Task: estimate the LAK result for Cs<sub>2</sub>PtC<sub>2</sub> [P-3m1] (remark: doubtful: it includes the strain energy of another functional's geometry).
Answer: heat of formation -0.33 eV/atom

Q: What does LDA give for ordered LiGa<sub>0.5</sub>Al<sub>0.5</sub>O<sub>2</sub> [C2/m] (remark: doubtful: it includes the strain energy of another functional's geometry)?
A: The heat of formation is -2.64 eV/atom.

Task: estimate the MACE-MPA-0+D3(BJ) (machine-learned potential) result for ordered Ba<sub>0.5</sub>Ca<sub>0.5</sub>HfO<sub>3</sub> [I-42m].
Answer: heat of formation -3.59 eV/atom

Task: estimate the PW91 result for ordered Ba<sub>0.25</sub>Sr<sub>0.75</sub>SnO<sub>3</sub> [P-42m] (remark: doubtful: it includes the strain energy of another functional's geometry).
Answer: heat of formation -2.32 eV/atom

Task: estimate the LDA result for ordered NiGe<sub>0.5</sub>Si<sub>0.5</sub> [Pmm2] (remark: doubtful: it includes the strain energy of another functional's geometry).
Answer: heat of formation -0.30 eV/atom

Q: What does PBE give for Ti<sub>2</sub>PdAu [Pmm2] (remark: doubtful: it includes the strain energy of another functional's geometry)?
A: The heat of formation is -0.44 eV/atom.

Task: estimate the BLYP result for CoAuSi2 [Pmn21] (remark: doubtful: it includes the strain energy of another functional's geometry).
Answer: heat of formation 0.08 eV/atom

Task: estimate the PET-OMat-S (machine-learned potential) result for TiCoSi [P-62m].
Answer: heat of formation -0.78 eV/atom

Task: estimate the MACE-MPA-0 (machine-learned potential) result for ZrScAg5Hg [Amm2].
Answer: heat of formation -0.11 eV/atom

Task: estimate the r²SCAN result for Be10HfZr [P6/mmm].
Answer: heat of formation -0.26 eV/atom

Q: What does optB88-vdW give for WVS4 [Pmmn]?
A: The heat of formation is -1.11 eV/atom.

Task: estimate the PET-OMat-S (machine-learned potential) result for La<sub>4</sub>MnFeCo<sub>2</sub>Si<sub>4</sub> [I-42m].
Answer: heat of formation -0.62 eV/atom

Task: estimate the rSCAN result for Si<sub>3</sub>GeCSn [Cm] (remark: doubtful: it includes the strain energy of another functional's geometry).
Answer: heat of formation 0.39 eV/atom

Q: What does r²SCAN give for ordered ZnTe<sub>0.5</sub>S<sub>0.25</sub>Se<sub>0.25</sub> [Amm2] (remark: doubtful: it includes the strain energy of another functional's geometry)?
A: The heat of formation is -0.70 eV/atom.

Task: estimate the PET-OMat-S (machine-learned potential) result for a sheet of Bi3Sb3Se3Te5S.
Answer: heat of formation -0.26 eV/atom

Q: What does PBE+D3(BJ) give for Mg<sub>3</sub>B<sub>2</sub>S<sub>6</sub> [Pnnm] (remark: doubtful: it includes the strain energy of another functional's geometry)?
A: The heat of formation is -1.04 eV/atom.

Q: What does PET-OMat-S (machine-learned potential) give for a freestanding sheet of orthorhombic GeS [Pnma] (1L nanosheet) (remark: doubtful: it includes the strain energy of another functional's geometry)?
A: The heat of formation is -0.24 eV/atom.

As measured, V2C (phase not stated) has a formation enthalpy of -147.28 kJ/mol, or -0.50881 eV/atom (298 K).
Q: What does PBE give for V<sub>2</sub>C [P-3m1] (remark: doubtful: it includes the strain energy of another functional's geometry)?
A: The heat of formation is -0.53 eV/atom.

Task: estimate the PBEsol result for SnSi<sub>2</sub>Ge<sub>3</sub> [P3m1].
Answer: heat of formation 0.07 eV/atom

Measurements on TiH2 (Fm-3m) find a formation enthalpy of -144.4 kJ/mol (powder, experimental value quoted from a compilation).
Task: estimate the LDA result for delta-TiH2 [Fm-3m] (remark: doubtful: it includes the strain energy of another functional's geometry).
Answer: heat of formation -0.74 eV/atom

Task: estimate the PET-OMat-S (machine-learned potential) result for B<sub>6</sub>N<sub>3</sub>As<sub>2</sub>P [P31m].
Answer: heat of formation 0.02 eV/atom

Q: What does r²SCAN give for SiSn [P63mc]?
A: The heat of formation is 0.16 eV/atom.

Task: estimate the PBE+D3(BJ) result for a freestanding sheet of SbVSe<sub>4</sub> [P2/m] (1L nanosheet).
Answer: heat of formation -0.27 eV/atom

Task: estimate the r²SCAN result for ordered BaSi<sub>0.5</sub>Ge<sub>0.5</sub>O<sub>3</sub> [P2<sub>1</sub>] (remark: doubtful: it includes the strain energy of another functional's geometry).
Answer: heat of formation -2.89 eV/atom

Experiment gives NaTaO3 (orthorhombic perovskite, Pnma) a formation enthalpy of -1378 kJ/mol (powder, 298 K, oxide melt solution calorimetry with thermochemical cycle).
Task: estimate the MACE-MPA-0 (machine-learned potential) result for NaTaO<sub>3</sub> [R-3].
Answer: heat of formation -2.80 eV/atom

Task: estimate the SCAN result for a freestanding sheet of ordered W<sub>0.5</sub>Mo<sub>0.5</sub>STe [Cm] (1L nanosheet) (remark: doubtful: it includes the strain energy of another functional's geometry).
Answer: heat of formation -0.50 eV/atom

Task: estimate the r2SCAN+D3(BJ) result for Bi2S2ICl [Pmn21].
Answer: heat of formation -0.74 eV/atom

Task: estimate the MACE-MPA-0 (machine-learned potential) result for LiCuInGaO<sub>4</sub> [P3m1].
Answer: heat of formation -1.56 eV/atom

Q: What does PBEsol give for SnC2Si5 [Amm2]?
A: The heat of formation is 0.36 eV/atom.

Task: estimate the PET-OMat-S (machine-learned potential) result for Ta<sub>2</sub>NbP<sub>3</sub> [P-62m].
Answer: heat of formation -0.94 eV/atom

Task: estimate the LDA result for ordered ZrSn<sub>0.5</sub>Ge<sub>0.5</sub>SiN<sub>4</sub> [Pm].
Answer: heat of formation -1.05 eV/atom

Task: estimate the SevenNet-0 (machine-learned potential) result for Y<sub>2</sub>Hf<sub>2</sub>O<sub>7</sub> [C2/m].
Answer: heat of formation -3.54 eV/atom